ScTeI (Pmmn) | HSE06+D3 | calculated band gap: 1.49 eV
tetragonal BaBiFMg (100) (P4/nmm, #129), 7.0 Å thin film | HISS+SOC | calculated band gap: 0.85 eV [experimental value: bulk BaBiFMg (LaOAgS-type (1111) tetragonal, P4/nmm): band gap 0.9 eV (powder, diffuse reflectance)]